Simulation summary

formula  symmetry  case  theory  remark  result  lab value
CuFeY3  P63/m  -  PBEsol  -  magnetic moment 0.0 μB per atom  -
indium bismuthide  P4/nmm  (001)-oriented surface, 19.6 Å thick layer  PET-OMAD-S (machine-learned potential)  -  E_surf 0.2 J/m²  -
NbInP2Br2  Pm  two-dimensional (2D) nanosheet, 1L  HSE06@PBE  -  calculated bandgap 0.8 eV  -
ordered AlAs0.5Sb0.5  R3m  (11-20)-oriented surface, 6.3 Å thick layer  LAK  doubtful: it includes the strain energy of another functional's geometry  E_surf 0.7 J/m²  -
sudburyite (palladium antimonide)  P63/mmc  Sn_Sb defect, 1 of 16 replaced  PET-OMAD-S (machine-learned potential)  -  substitution energy E_sub -0.2 eV  -
Al2Cu  -  (101) film, about 8 Å thick, with Rh for the outermost Cu  r2SCAN  -  DOS within ~0.2 eV of EF 0.415 states/eV per atom  -
Cd2ZnMg3S3Se3  P31m  -  PBEsol  -  incompressibility 56 GPa  -
Sr2HfNbO6  P4/mmm  -  PBEsol  -  DOS within ~0.4 eV of EF 0.200 states/eV per atom  -
ordered Ge0.5Si0.5O2  Cmmm  (010)-oriented surface, 9.2 Å thick layer  HSE06@PBE  -  EA 5.0 eV  -
Cd3Hg2S4Se  Cm  neutral Se-on-S antisite (site 3 of 4), 30-atom cell, from the pure elements  PBE+D4  doubtful: it includes the strain energy of another functional's geometry  E_form 0.2 eV  -
Ge3C  P3m1  -  PET-MAD-S 1.6 (machine-learned potential)  -  incompressibility 94 GPa  -
W4Se7Te  P3m1  neutral W vacancy (site 3 of 4), 36-atom cell  r²SCAN+rVV10  -  average outward movement of the atoms coordinating the defect site 0.027 Å; max. displacement of host atoms 0.058 Å  -
ZnSnO3  C2/m  -  HSE06@PBE  -  calculated bandgap 2.3 eV  ZnSnO3 (R-3): optical gap = 3.7 eV (at an unstated temperature, by optical absorption)
sulphur  P3221  P_S defect, 1 of 27 replaced  PBE  -  cell parameter a 5.225 Å; c 4.388 Å; average distance from the dopant site to its 2 nearest neighbors 2.124 Å; relative change in mean atomic volume 2.627 %  -
magnesium acetylide  I4/mmm  (001)-oriented surface, 11.3 Å thick layer  HSE06@PBE  -  ionization energy 7.6 eV  -
Ag2Nb2N3F3  C2  -  r²SCAN+rVV10  -  calculated widest gap in the density of states around EF 1.470 eV; calculated E_LUMO − E_HOMO 1.470 eV  -
ordered Ga0.8Al0.2Sb  R3m  (11-20)-oriented surface, 4.4 Å thick layer  PBEsol+D3  doubtful: it includes the strain energy of another functional's geometry  E_surf 0.6 J/m²  -
marcasite-type osmium diphosphide  Pnnm  (010)-oriented surface, 5.9 Å thick layer  HSE06  -  EA 4.7 eV  -
Mg2MnB6  C2/m  (001) surface, 18.4 Å film  PBEsol  -  E_surf 2.0 J/m²  -
AlY2LaO6  R3  -  MACE-MPA-0+D3(BJ) (machine-learned potential)  -  E_f -3.5 eV atom⁻¹  -
SnTiSr2O6  I4/m  (100)-oriented surface, 8.4 Å thick layer  rigid-ion Morse (force field)  doubtful  E_surf 1.7 J/m²  -
WZrS4  Pc  Sb_S defect (next to 5 S, 2 W and 2 Zr), 6.25% Sb substitution  r2SCAN  -  DOS within ~0.4 eV of EF 0.416 states/eV per atom  -
Si3C  P-4m2  Co_Si defect (next to 2 C), 1 of 24 replaced  WC  doubtful: it includes the strain energy of another functional's geometry  substitution energy E_sub -0.7 eV  -
BiSeI  Pnma  (010) surface, 4.2 Å film  GLLB-SC  -  calculated minimum direct energy gap 3.832 eV  BiSeI (Pnma): smallest direct gap = 1.39 eV (film, room-temperature photoluminescence peak)
ordered TiPtGe0.5Si0.5  P-4m2  As_Ge defect, 1 of 4 replaced  vdW-DF  doubtful: it includes the strain energy of another functional's geometry  substitution energy E_sub 0.8 eV  -
3C-SiC  F-43m  (110) surface, 15.4 Å film, hydrogen-capped  HSE06  -  EA 3.1 eV  -
In3PSb2  Imm2  (010)-oriented surface, 20.1 Å thick layer  PET-MAD-S 1.6+D3(BJ) (machine-learned potential)  -  E_surf 0.6 J/m²  -
Ni3CoSi8  Cmmm  Ru_Ni defect (site 1 of 2), 1 of 6 replaced  PBEsol  -  cell parameter a 7.613 Å; b lattice parameter 10.82 Å; c 3.803 Å; average distance from the dopant site to its 8 nearest neighbors 2.381 Å; relative change in mean atomic volume 2.152 %  -
IrRu2  Immm  (100)-oriented surface, 9.5 Å thick layer  PBE  -  DOS within ~0.2 eV of EF 1.345 states/eV per atom  -
L12 Ga3Lu  -  (111)-oriented surface, 7.3 Å thick layer  PBE  -  work function Φ 4.1 eV  -
boron nitride  P-6m2  -  WC  -  calculated bandgap 4.2 eV  optical gap = 6.04 eV (deep-UV cryogenic micro-photoluminescence of the exciton)
Cu2WS2Se2  Cmm2  sheet, 2 layers  PBEsol+U  -  electron band mass 1.20 m0  -